PBE+D3(BJ) run on Cd1 Cl2 (#166), sheet, 4 monolayers finished: valence band maximum below the vacuum level = 7.94 eV
PBE run on Hf1 S2, sheet finished: valence band maximum below the vacuum level = 6.40 eV
PBEsol run on Ni1 O4 W1 (#13), (001) surface, 4.9 Å thick film (remark: not the ground state) finished: valence band maximum below the vacuum level = 6.38 eV
PBE run on As1 Ga6 P5 (#5), (100) surface, 17.6 Å thick film finished: valence band maximum below the vacuum level = 5.21 eV
PBE run on Ge1 Si1 (#156), (11-20) surface, slab thickness 3.9 Å, H-passivated finished: valence band maximum below the vacuum level = 4.75 eV
LDA run on Hf1 O4 Zr1 (#59), (010) surface, 3.5 Å thick film finished: valence band maximum below the vacuum level = 6.36 eV
HSE06 run on Cd4 Te5 Zn1 (#44), (100) surface, 9.2 Å thick film finished: valence band maximum below the vacuum level = 5.82 eV
PBEsol+D3(BJ) run on MgTe (Fm-3m), (110) surface, 8.4 Å film finished: valence band maximum below the vacuum level = 4.88 eV
LDA run on Ge2 S1 Se1 (#6), sheet, 2 monolayers (remark: doubtful) finished: valence band maximum below the vacuum level = 4.99 eV [experimental value: Ge2 S1 Se1 (alloy, Pnma): ionisation energy 5.6 eV (XPS)]
PBEsol+D3 run on zinc blende AlP, (110) surface, 13.5 Å thick film finished: valence band maximum below the vacuum level = 5.58 eV
LDA run on SnPtSe4 (C2/m), sheet, 2 layers finished: valence band maximum below the vacuum level = 5.45 eV
r2SCAN run on chalcopyrite-type CuPN2, (110) surface, 9.3 Å thick film finished: valence band maximum below the vacuum level = 5.62 eV